crystal, space group, theory, remark, lattice thermal conductivity along the c axis at 300 K [W/(m K)], lab value
Cd3S2Te, P3m1, PBEsol, doubtful, 3.917, -
3R-WS2, R3m, rev-vdW-DF2, doubtful: two programs disagree under rev-vdW-DF2, 3.265, "WS2 (P63/mmc): thermal conductivity 1.7 W/(m K) (along c, 295 K)"
MgZn4Se5, R3m, r²SCAN, doubtful, 9.929, -
stannite Cu2HgGeS4, -, PBEsol, doubtful, 1.821, -